{"formula": "SnS₂", "case": "two-dimensional structure", "xc": "MS2", "ionization energy [eV]": 7.06}
{"formula": "BiFe₂SbO₆", "sg": "Cm", "xc": "SCAN", "calculated E_gap [eV]": 0.93}
{"formula": "4H-SiC", "case": "-0.75% (0001) biaxial strain", "xc": "DFT-LDA", "atomic volume [A^3/atom]": 10.0, "experiment": "unstrained SiC (R3m): volume = 10.35 Å³/atom (diffraction)"}
{"formula": "YInAl2N4", "sg": "P4/mmm", "xc": "GGA-PBE", "calculated E_gap [eV]": 0.88}
{"formula": "NbSF2", "sg": "P4/mmm", "xc": "SevenNet-l3i5 (machine-learned potential)", "remark": "without LO-TO splitting", "highest phonon wavenumber at q = 0 (without LO–TO splitting) [1/cm]": 466}
{"formula": "SnSi3O8", "sg": "Cmmm", "xc": "GGA-PBE", "ρ [g/cm^3]": 5.032, "mean nearest-neighbour distance [angstrom]": 1.820}
{"formula": "ScInSi₂O₇", "sg": "C2", "case": "+2.25% [010]/[001] shear strain", "xc": "GGA-PBE", "effective mass of electrons [mₑ]": 0.54}
{"formula": "Pt2NiIn", "sg": "C2/m", "xc": "PET-OMat-S (machine-learned potential)", "remark": "without LO-TO splitting", "highest phonon wavenumber at q = 0 (without LO–TO splitting) [1/cm]": 208}
{"formula": "Pt₆GaBi", "sg": "P4/mmm", "xc": "PET-OMAD-S (machine-learned potential)", "elastic constant C44 [GPa]": 49.02, "Poisson's ratio (Hill)": 0.395, "polycrystalline longitudinal sound velocity [km s⁻¹]": 3.686, "transverse wave speed c_T in a polycrystalline solid [km s⁻¹]": 1.537, "elastic-constant Debye temperature T_D [K]": 205.5}
{"formula": "cubic BaCl₂", "xc": "PET-OMAD-S+D3(BJ) (machine-learned potential)", "Voigt–Reuss–Hill shear modulus [GPa]": 7.98, "Young's modulus (Voigt–Reuss–Hill average) [GPa]": 22.28, "relative energy E_rel (reference: Pnma structure) [meV/atom]": 19.84, "Poisson's ratio (Hill)": 0.396, "polycrystalline longitudinal sound velocity [km s⁻¹]": 3.507, "transverse wave speed c_T in a polycrystalline solid [km s⁻¹]": 1.457}
{"formula": "luzonite-type Al₀.₂₅Ga₀.₇₅As", "xc": "RPBE", "Voigt–Reuss–Hill shear modulus [GPa]": 39.26, "Young's modulus (Voigt–Reuss–Hill average) [GPa]": 96.00, "elastic constant C11 [GPa]": 95.13, "elastic constant C12 [GPa]": 38.94, "elastic constant C44 [GPa]": 49.13}
{"formula": "ZrMo₂N₃", "sg": "P6₃22", "case": "+2.4% biaxial strain parallel to (112̄0), zero out-of-plane strain", "xc": "DFT-LDA", "remark": "doubtful", "strain energy per atom [meV/atom]": 28.46}